Simulation summary

[r2SCAN meta-GGA] Rh4Sb3Te5 [R3]: volume = 22.5 Å³/atom
[r²SCAN+U+rVV10] ZnAu2O4 [I41/amd]: volume = 13.8 Å³/atom
[r²SCAN+rVV10] KSn3As3 [Pnma]: volume = 29.0 Å³/atom
[r2SCAN meta-GGA] Zr3Mn8Al [P3m1]: volume = 15.8 Å³/atom
[r2SCAN meta-GGA] V32C15O [C2], no spin: volume = 10.8 Å³/atom
[r2SCAN meta-GGA] VZnAl2 [I4/mmm]: volume = 14.5 Å³/atom
[revTPSS] TaW [Cmmm]: volume = 16.5 Å³/atom
[GGA-PBEsol] L21 Pd2ZrIn: volume = 17.4 Å³/atom
[r2SCAN meta-GGA] low-temperature covellite (copper(II) sulfide): volume = 16.7 Å³/atom; vs observed: volume 16.71 Å³/atom (8 K, diffraction)
[r²SCAN+rVV10] potassium metaborate [R-3c]: volume = 13.7 Å³/atom; vs observed: volume 14.37 Å³/atom (diffraction)
[r2SCAN meta-GGA] Hf11N12 [P-1]: volume = 11.9 Å³/atom
[r2SCAN meta-GGA] BaMn2O3 [Immm]: volume = 14.0 Å³/atom; vs observed: volume 14.23 Å³/atom (diffraction)
[r²SCAN+rVV10] Mg2ZrN2 [P-3m1]: volume = 13.6 Å³/atom
[r2SCAN meta-GGA] In2SnTe [I-42d]: volume = 36.6 Å³/atom
[r2SCAN meta-GGA] Ca2LaAu3 [Cmmm]: volume = 24.6 Å³/atom
[r²SCAN+rVV10] NaGaGeS4 [P21/c]: volume = 24.3 Å³/atom
[r²SCAN+rVV10] monoclinic VTe2 [C2/m]: volume = 26.1 Å³/atom
[r2SCAN meta-GGA] La2Ni3Ge [P-6m2]: volume = 20.1 Å³/atom
[r²SCAN+rVV10] rhabdophane-type samarium phosphate [P6422]: volume = 14.9 Å³/atom; vs observed: SmPO4 (P21/c): volume 11.76 Å³/atom (diffraction)
[r2SCAN meta-GGA] PtSi15C16 [I-42m]: volume = 10.5 Å³/atom
[r2SCAN meta-GGA] Ga7BN8 [Cm]: volume = 10.6 Å³/atom
[r2SCAN meta-GGA] barium thorate [Pnma]: volume = 18.3 Å³/atom; vs observed: BaThO3 (Pm-3m): volume 17.98 Å³/atom (diffraction)
[r²SCAN+rVV10] Hg7In32TcSe24 [P1]: volume = 27.8 Å³/atom
[r²SCAN+rVV10] MgHg2Se3 [Cc]: volume = 27.9 Å³/atom
[GGA-PBEsol] La3Al2Sn2 [Immm]: volume = 28.1 Å³/atom
[r2SCAN meta-GGA] Cu16Fe7ScSn8Se32 [I-42m]: volume = 23.2 Å³/atom
[GGA-PBEsol] Sr2AlGe3 [Pnma]: volume = 24.9 Å³/atom
[r²SCAN+rVV10] γ-GaSe [R3m]: volume = 24.6 Å³/atom; vs observed: GaSe (P63/mmc): volume 24.24 Å³/atom (diffraction)
[r²SCAN+rVV10] La3SnSi [Cmmm]: volume = 30.8 Å³/atom
[r2SCAN meta-GGA] MnCu8 [I4/mmm]: volume = 11.8 Å³/atom
[revTPSS] TaNbC [P3m1]: volume = 13.8 Å³/atom
[r2SCAN meta-GGA] BaSiO3 [C2/c]: volume = 17.1 Å³/atom